Computed values

Task: estimate the GGA-PBEsol result for tetragonal Al3Co2 [I4/mmm] (at 4.5 GPa).
Answer: magnetization M 0.2 μB/atom

Q: What does HSE give for rutile VO2 [P42/mnm] (-2.25% uniaxial strain along [110])?
A: The magnetization M is 0.3 μB/atom.

Q: What does LDA give for trigonal ClCrS [P3m1] (at 4 GPa)?
A: The magnetization M is 1.0 μB/atom.

Q: What does HISS give for orthorhombic B4Mn [Immm]?
A: The magnetization M is 0.2 μB/atom.

Task: estimate the GGA-PBEsol result for monoclinic Ag3AlCo4 [Cm].
Answer: magnetization M 0.7 μB/atom

Task: estimate the GGA-PBEsol result for tetragonal Bi3NiRh4Sr2 [P-4m2] (lattice parameters set to Sr2Rh4NiSb3 values).
Answer: magnetization M 0.0 μB/atom

Task: estimate the PBEsol+SOC result for VSe [P63/mmc] (remark: not the ground state).
Answer: magnetization M 1.3 μB/atom

Q: What does MS-B86bl give for tetragonal Fe2GaNi12Sn [I4/mmm]?
A: The magnetization M is 0.8 μB/atom.

Q: What does SOGGA11 give for trigonal CoNi9Pt2 [P-3m1] (biaxial ε∥ = +1%, (0001) plane)?
A: The magnetization M is 0.7 μB/atom.

Q: What does GGA-PBEsol give for Pu4SeS3 [Pm-3m] (+2.4% biaxial strain in the (001) plane)?
A: The magnetization M is 2.8 μB/atom.

Q: What does r²SCAN give for orthorhombic Fe3Hf4Pt [Pmmm] (ferromagnetically ordered)?
A: The magnetization M is 0.2 μB/atom.

Q: What does GGA-PBEsol give for monoclinic Fe2MnNi2Pt2 [C2/m]?
A: The magnetization M is 1.5 μB/atom.

Task: estimate the PBEsol+SOC result for MgSmPd4In2 [R-3m].
Answer: magnetization M 0.7 μB/atom

Q: What does BEEF-vdW give for monoclinic Cu2Ni7 [C2/m] (lattice parameters set to Pd7Cu2 values)?
A: The magnetization M is 0.5 μB/atom.

Task: estimate the GGA-PBEsol result for rhombohedral AgCo [R-3m] ((0001) biaxial strain, ε∥ = +1.6%, ε⊥ = 0).
Answer: magnetization M 0.9 μB/atom

Task: estimate the HSE result for orthorhombic Co6TaW [Pmm2] (biaxial ε∥ = -1%, (001) plane).
Answer: magnetization M 0.8 μB/atom

Task: estimate the SCAN result for NiCrSb2 [P63/mmc] (remark: not the ground state).
Answer: magnetization M 1.0 μB/atom

Task: estimate the GGA-PBEsol result for LaMn7O12 [Im-3] (at 8 GPa).
Answer: magnetization M 1.3 μB/atom
Experimentally, LaMn7O12 (C2/m) has a net moment of 0.2 μB/atom (a remanent moment, at a low temperature, by magnetisation measurements, on a polycrystal).

Q: What does GGA-PBEsol give for trigonal Co4Fe3Mn3 [P3m1] (lattice parameters set to Fe3Co4Pd3 values) (remark: doubtful)?
A: The magnetization M is 1.4 μB/atom.

Q: What does GGA-PBEsol give for tetragonal Co6Sc4TaTi [I4/mmm]?
A: The magnetization M is 0.2 μB/atom.

Task: estimate the r²SCAN result for Tl2LiMnH6 [P-3m1] (at 2 GPa).
Answer: magnetization M 0.2 μB/atom

Task: estimate the GGA-PBEsol result for tetragonal CoPt7Si2 [I4/mmm].
Answer: magnetization M 0.3 μB/atom

Task: estimate the HSE result for α-TiCl3 [R-3] (on the lattice of VCl3).
Answer: magnetization M 0.2 μB/atom

Q: What does HSE03 give for Ni2Cu4Al [R3m] (-2.4% biaxial strain in the (0001) plane)?
A: The magnetization M is 0.2 μB/atom.

Q: What does AM05 give for tetragonal AlFe6Ga [P4/mmm]?
A: The magnetization M is 1.7 μB/atom.

Q: What does BLYP give for tetragonal Al3Co3CuIr [P4mm]?
A: The magnetization M is 0.4 μB/atom.

Task: estimate the GGA-PBEsol result for monoclinic Ag2GaO4V [C2/m].
Answer: magnetization M 0.0 μB/atom

Q: What does r²SCAN give for rhombohedral Co5Ni2RhRu2 [R-3m]?
A: The magnetization M is 1.6 μB/atom.

Q: What does BEEF-vdW give for orthorhombic Ir5MnNb2 [Amm2]?
A: The magnetization M is 0.3 μB/atom.

Q: What does AM05 give for KMoBr6 [R-3m] (on the lattice of RbMoBr6)?
A: The magnetization M is 0.1 μB/atom.

Task: estimate the OFR2 result for tetragonal CoIr3 [I4/mmm].
Answer: magnetization M 0.4 μB/atom

Task: estimate the GGA-PBEsol result for CrPt2 [Cm] (on the lattice of CrIr2) (remark: doubtful).
Answer: magnetization M 0.0 μB/atom